Calculated properties

According to r2SCAN meta-GGA, tin monophosphide (I4/mmm, tetragonal) has a ΔH_f of 0.2 eV atom⁻¹. According to r2SCAN+rVV10, AlTa₂O₆ (P4₂/mnm, tetragonal) has a ΔH_f of -3.1 eV atom⁻¹. At the r2SCAN meta-GGA level, the (111) face of L12 VRh₃ shows a WF of 5.0 eV. At the r2SCAN+U with the gap of HSE06, with independent particles level, pyroxmangite (MnSiO3) (P-1) shows a k (film, λ = 193 nm) of 0.13 and a thin-film refractive index (n) at λ = 193 nm of 1.99. At the r2SCAN meta-GGA level, LiCuMgGeTe₄ (I4̄, tetragonal) shows a net magnetic moment μ of 0.0 μB/atom. According to G0W0@r2SCAN, InTaCl3 (R-3) has a fast impact-ionisation onset E_onset (electrons, G0W0) of 2.4 eV, an onset energy of fast impact ionization for holes (G0W0) of 2.4 eV, a G0W0 quasiparticle lifetime of electrons 15 eV above the conduction band minimum of 0.54 fs and a one-shot GW band gap adopted for the impact-ionization rate calculation of 1.26 eV. According to r2SCAN meta-GGA, ZnCoSe₂ (P4̄m2, tetragonal) has a K_0 of 65 GPa. At the r2SCAN+D4 level, PtBi₆Te₂ (P3̄m1, trigonal) shows a shear modulus of 18 GPa and an elastic modulus of 46 GPa. According to r2SCAN+U, CaMnSi2O6 (C2/c) has a frequency of the lowest-lying optical mode of 100 cm-1. At the r2SCAN+U level, Fe2TaO5 (P-1) shows a K_0 of 164 GPa. At the r2SCAN meta-GGA level, MnFe3Ge2 (P21/m) (remark: the magnetic order is undecided) shows a net magnetic moment μ of 1.7 μB/atom. According to r2SCAN meta-GGA, In3O3N (R3m) (temperature: 300) has a κ_L along c at 300 K (r2SCAN-BTE) of 4.06 W/m-K. At the strained cells' levels (r2SCAN, without spin-orbit coupling) level, In2Se3 (C2) (temperature: 600, bands: hse06, carriers: electrons, doping: 19) shows a deformation potential constant E_1 for electrons of 2.6 eV. According to r2SCANh, MgS2 (Pa-3) has a calculated minimum direct band gap of 3.66 eV, a mass density of 2.59 g/cc and an energy above the convex hull of competing phases of 0 meV/atom. At the HSE06 hybrid DFT level, CsTaWO₆ (Ima2, orthorhombic) shows a calculated VBM–CBM gap of 4.5 eV. Experimentally, CsTaWO6 (alloy, Fd-3m) has a band gap of 3.5 eV (diffuse reflectance). According to a learned potential, harmonic, on a structure that the potential relaxed and DFT didn't, Sc₂TaRu₄Ge (P4/mmm, tetragonal) (element: Ge) has a lowest zone-center optical phonon frequency (MLIP, imaginary shown as negative) of 127 cm-1, a highest Γ-point phonon frequency without LO-TO splitting (machine-learning potential) of 332 cm-1, a lowest phonon frequency at cell-doubling wavevectors from a machine-learning potential (negative if imaginary) of 66 cm-1, a wavenumber of the largest imaginary mode from a machine-learned force field (written as negative, 0 if absent) of 0 cm-1, an upper limit of the phonon spectrum predicted by an ML potential of 334 cm-1 and an average vibrational frequency calculated with a machine-learned force field of 192 cm-1. At the r2SCAN meta-GGA level, magnesium peroxide (Pbca, orthorhombic) shows a shear modulus of 89 GPa and an elastic modulus of 220 GPa. According to r2SCAN+rVV10, trifluorosulfonium tetrafluoroborate (P6₃mc, hexagonal) has a mass density of 2.11 g/cc, an energy above the convex hull of competing phases of 21 meV/atom and an E_coh per atom of 4.06 eV atom⁻¹. At the r2SCAN meta-GGA level, WC-type molybdenum mononitride shows an average volume per atom of 10 Å3/atom. As measured, MoN (P63mc) has a volume of 10.01 Å³/atom (diffraction). According to r2SCAN meta-GGA, YZr₂N₃ (I4/mmm, tetragonal) has a lowest principal value of ρ_e-ph at 300 K from r2SCAN with any correction for spin-orbit interaction of 21.05 micro-ohm cm. At the r2SCAN meta-GGA level, Ca₇ZrIrZn (Cmcm, orthorhombic) shows a ΔH_f of -0.2 eV atom⁻¹. At the MPB, on r2SCAN with the gap of HSE06 level, Ca2Bi2O5 (P-1) shows a minimum wavelength for anomalous GVD in a waveguide of 746 nm. According to r2SCAN+U, majindeite (Mg₂Mo₃O₈) has a net magnetic moment μ of 0.0 μB/atom. According to r2SCAN+rVV10, KBa₂AlTe₄ (Pnma, orthorhombic) has a shear modulus of 10 GPa and an elastic modulus of 27 GPa. According to r2SCAN+U, ZrWO5 (P4/n) (remark: without LO-TO splitting) has a highest phonon wavenumber at q = 0 (without LO–TO splitting) of 969 cm-1. At the r2SCAN+rVV10 level, Ba₆CoSc₂Ta₃O₁₈ (P3̄m1, trigonal) shows a shear modulus of 109 GPa and an elastic modulus of 269 GPa. According to r2SCAN meta-GGA, Mg₂AgB₂ (R3̄m, rhombohedral) has a resistivity ρ at 300 K of 8 micro-ohm cm. At the anisotropic Eliashberg theory in r2SCAN level, V₃Mo₃C₅ (Cm, monoclinic) (spin-orbit: if heavy) shows an anisotropic Eliashberg T_c (r2SCAN, with any spin-orbit correction) of 2.3 K. According to r2SCAN meta-GGA, Al₃CrZr₂₄N₃₂ (I4/mmm, tetragonal) has a polarised reflectance contrast ΔR at 555 nm of 0 points. According to r2SCAN meta-GGA, Ta3C2N (R-3m) has an average volume per atom of 11 Å3/atom. According to r2SCAN+rVV10, Cu₃Sn (Pm3̄m, cubic) has an a-axis plasma frequency of 8.42 eV, a plasma frequency for light polarized along b of 8.42 eV, an unscreened plasma frequency along c of 8.42 eV and a largest plasma energy ħω_p along any direction of 8.42 eV. According to r2SCAN+U, K₂Cu₂(SeO₃)₃ (C2/m, monoclinic) has a highest magnetic moment on any atom of 0.70 μ_B, a saturation magnetization of 0.00 T and a lowest energy among non-FM spin configurations, referenced to FM of -18 meV per magnetic atom.